{"formula": "cubic aluminum antimonide", "xc": "RPBE", "volume per atom [Å^3/atom]": 31.0, "lab value": "volume 28.86 Å³/atom (diffraction)"}
{"formula": "ScGe2SbTe5", "sg": "P3m1", "case": "-2% biaxial strain in the (0001) plane", "xc": "rev-vdW-DF2", "volume per atom [Å^3/atom]": 28.4}
{"formula": "K₃TaNb₂O₉", "sg": "#65", "xc": "PBEsol", "volume per atom [Å^3/atom]": 12.7}
{"formula": "cupric oxide", "sg": "#194", "case": "P = 2.5 GPa", "xc": "PBEsol", "volume per atom [Å^3/atom]": 11.7, "lab value": "CuO (C2/c) at ambient pressure: volume 9.85 Å³/atom (diffraction)"}